Simulation summary

crystal, space group, measured, theory, volume [A^3/atom]
Sn₃Ge₈Si, P3m1, -, HISS, 25.0
R-Nb2O5, C2/m, volume = 14.64 Å³/atom (diffraction), PET-OMat-S (machine-learned potential), 14.7
YNi₄Al, Cmmm, -, GGA-PBEsol, 13.6
Ba₆Se₃TeS₂, C2/m, -, PET-OMat-S (machine-learned potential), 37.3